Calculated properties

When the (20-1) surface plane of PbCu2HgSeS3 (Cm) is calculated with DFT-r2SCAN, the surface energy is 0.27 J/m². We ran DD-RSH-CAM with spin-orbit coupling on SrTiN2 (P4/nmm) and found that its computed band gap is 2.34 eV. Measurements on it find a band gap of 1.63 eV (polycrystal, optical absorption edge). We ran DFT-r2SCAN on Zr3Al2 (P42/mnm) (remark: the magnetic order is undecided) and found that its largest atomic moment is 0.09 μB, its magnetisation is 0.03 T, its size of the spin polarisation at Fermi level is 8 % and its lead of parallel spins over the best other order is 1 meV per magnetic atom. We ran r2SCAN+rVV10 on a neutral Se vacancy defect in wurtzite-stannite Cu2MnSiSe4 and found that its change of the net moment by a vacancy is 0.00 μB. We ran DFT-r2SCAN on the (101) surface plane of CaGa4 (I4/mmm) and found that its surface energy is 0.73 J/m². We ran DFT-r2SCAN on Sr2InRuO6 (C2/m) and found that its net magnetic moment is 0.00 μB per atom. We ran the study of a defect (r2SCAN, against HSE06's band edges) on substitutional Pd on the Ag site in Ca2AgTaO6 (P21/m) and found that its defect's formation energy in mid-gap, under the growth that favours it is -0.02 eV. When iron diboride (Pnma) is calculated with r2SCAN+rVV10, the volume is 7.0 Å³ per atom. When FeB2 (P6/mmm) is measured, the volume is 8.12 Å³/atom (diffraction). When CaHg16Cd15O32 (C2/m) is calculated with r2SCANh, the formation energy is -0.90 eV per atom. We ran DFT-HSE06 on InSiS3 (R-3) and found that its computed band gap is 2.21 eV. When the (010) surface plane of Zr2Se (Pnnm) is calculated with r2SCAN+rVV10, the surface energy is 1.64 J/m². We ran DFT-r2SCAN on K2MgWO2(AsO4)2 (P1) and found that its volume is 15.2 Å³ per atom. When the (111) surface plane of CuZn18W17N36 (P3m1) is calculated with DFT-r2SCAN, the surface energy is 1.84 J/m². When interstitial H in lead monosulfide (Cmcm) is calculated with r2SCAN+rVV10, against HSE06's band edges, the defect's deepest level, from the nearer band edge is 0.14 eV, the defect's donor level, below the conduction-band bottom is 0.14 eV, the defect's acceptor level, above the valence-band top is 1.48 eV and the formation energy of interstitial H⁺ at the valence-band top is 0.38 eV. When Y3InN (Pm-3m) is calculated with DFT-r2SCAN, the density is 5.90 g/cm³, the energy above competing phases is -97 meV/atom, the cohesive energy is 5.09 eV/atom and the states at Fermi level is 0.40 per eV per atom. We ran r2SCAN+rVV10 on SrPb2Bi (P4/mmm) and found that its shear modulus is 15 GPa and its Young's modulus is 41 GPa. When interstitial Ni in Sc5TaN6 (C2/m) is calculated with DFT-r2SCAN, the binding energy of one added Ni atom is -5.56 eV, the volume that one added Ni atom takes up is 15.1 Å³ and the change of the cell's net moment with one Ni atom added is 0.00 μB. When the (211) surface plane of PdAg7 (Fm-3m) is calculated with r2SCAN+rVV10, the surface energy is 1.43 J/m². When the (001) surface of KGaGeS4 (P21) is calculated with r2SCAN+rVV10, the ionization potential is 5.42 eV. We ran DFT-r2SCAN on the (123) surface plane of Ti5VIr6 (Immm) and found that its adsorption energy of whole H2O in r2SCAN is -0.97 eV. We ran the study of doping limits (r2SCAN, against HSE06's band edges) on BaCu2GeS4 (P3121) and found that its n-type doping limit below the conduction-band bottom is 1.04 eV and its p-type doping limit above the valence-band top is 0.17 eV. We ran HSEsol on Mg15PbSn16As16P16 (C2) and found that its computed band gap with spin-orbit coupling is 0.87 eV, its density is 4.16 g/cm³ and its energy above competing phases is 31 meV/atom. We ran DFT-r2SCAN on a neutral Zn vacancy defect in Zn2AsN3 (Cmc21) and found that its change of the net moment by a vacancy is 0.00 μB. We ran r2SCAN+rVV10 on TiVSe4 (P2/m) and found that its exfoliation energy is 22.52 meV/Å². When the (110) surface plane of Na2Pb3Br8 (C2/m) is calculated with r2SCAN+rVV10, the surface energy is 0.23 J/m². When YBCO (Ba2YCu3O7) is calculated with r2SCAN+rVV10, the formation energy is -2.12 eV per atom. In experiments on it, the formation enthalpy is -2.12 eV/atom (solution calorimetry). We ran DFT-r2SCAN on Ti3O4F (C2/m) and found that its net magnetic moment is 0.00 μB per atom. When As2Se5 (Fdd2) is calculated with DFT-r2SCAN, the density is 3.88 g/cm³, the energy above competing phases is 30 meV/atom and the cohesive energy is 2.70 eV/atom. In the lab, As2Se5 (amorphous, glass) shows a density of 4.53 g/cm³. We ran DFT-r2SCAN on NaCaRhH6 (F-43m) and found that its net magnetic moment is 0.00 μB per atom. When Mg3SeS2 (Cc) is calculated with DFT-HSE06, the computed band gap is 4.08 eV. We ran DFT-r2SCAN on Ti8ON (P4/mmm) and found that its formation energy is -0.95 eV per atom. When ScZr2Sn (Cmcm) is calculated with DFT-r2SCAN, the shear modulus is 44 GPa and the Young's modulus is 114 GPa.